Computed values

At the HSE12s level, the (10-11) surface of PbMn2Cl6 in P-31m (12.4 Å film) shows a maximum site-projected spin moment of 4.648 μB.
At the HSE06 level, BaCa2Mg in C2/m, no. 12 shows a N(E) within ~0.4 eV of EF of 0.919 states/eV per atom.
As measured, PrRh2Si2 (I4/mmm) has a = 4.079, c = 10.138 Å (ThCr2Si2-type body-centred tetragonal, single crystal, powder x-ray diffraction). At the PBEsol level, PrRh2Si2 in I4/mmm, no. 139 shows a length of lattice vector a of 4.049 angstrom, a lattice parameter c of 10.02 angstrom, a crystal density of 8.149 g/cc, an average nearest-neighbor distance ⟨dNN⟩ of 2.537 angstrom and a minimum distance between any two atoms of 2.392 angstrom.
At the rev-vdW-DF2 level, the neutral nitrogen interstitial in PdCu3 in P63/mmc, no. 194 (24-atom cell) shows a N(E) within ~0.4 eV of EF of 0.345 states/eV per atom.
According to r²SCAN, a MgNi4P2(10-11) slab in R-3m, no. 166 (9.7 Å film) has an electron work function of 4.52 eV.
At the PBEsol level, an Au2CuSn3(010) slab in Cmcm, no. 63 (11.2 Å film) (remark: doubtful) shows an electron work function of 4.33 eV.
According to PBEsol, a titanium dopant on a nickel site (site 1 of 2) in La4Ni3O8 in I4/mmm, no. 139 (1 in 6) has a N(E) within ~0.4 eV of EF of 0.189 states/eV per atom, a degree of spin polarisation around EF of -14.86 %, a total spin magnetic moment of the cell of 2.143 μB and a maximum site-projected spin moment of 0.910 μB.
According to EAM (force field), Pt9Ag2Au4 in P-1, no. 2 has a VRH shear modulus G of 42.82 GPa, a Young's modulus E in the Hill approximation of 120.3 GPa, a maximum zone-centre phonon frequency ω_max of the modelled cell of 171.8 1/cm, an alloy formation enthalpy from the R-3m parent compounds Pt3Au2 and Pt3Ag2 of -8.255 meV per atom, a Poisson's ratio (Hill) of 0.404 and a vL (polycrystal) of 3.691 km s⁻¹.
According to HSE06, a neutral vacancy on the aluminum sublattice in KAlC2O6 in R-3, no. 148 (40-atom cell) has a calculated largest eigenvalue gap in the neighborhood of the Fermi level of 5.689 eV, a calculated energy gap between occupied and unoccupied states of 0.000 eV, a total spin magnetic moment of the cell of 3 μB and a maximum site-projected spin moment of 0.240 μB.
According to HSEsol, an Y3Ru2Zn(110) slab in P4/mmm, no. 123 (9.6 Å film) (remark: doubtful) has a N(E) within ~0.2 eV of EF of 0.582 states/eV per atom.
At the HSE06 level, Pd8ON15 in P1 (middle pair) (remark: doubtful: it includes the strain energy of another functional's geometry) shows a pair interaction energy (negative = attractive) of -0.233 eV.
According to PBEsol, Pd2AuGa2 in P4/mbm, no. 127 has a N(E) within ~0.2 eV of EF of 0.302 states/eV per atom, a VRH shear modulus G of 39.51 GPa, a Young's modulus E in the Hill approximation of 109.5 GPa, a single-crystal elastic constant C11 of 203.4 GPa, a single-crystal elastic constant C12 of 137.7 GPa and a single-crystal elastic constant C13 of 142.6 GPa.